Simulation summary

With r2SCAN, we obtain for hcp rhenium (space group No. 194) a cell volume per atom of 14.7 A^3/atom. In experiments on it, the volume is 14.71 Å³/atom (diffraction).

With PBE, we obtain for LaLuO2S (space group No. 156) (+0.75% biaxial strain in the (0001) plane) a cell volume per atom of 22.1 A^3/atom.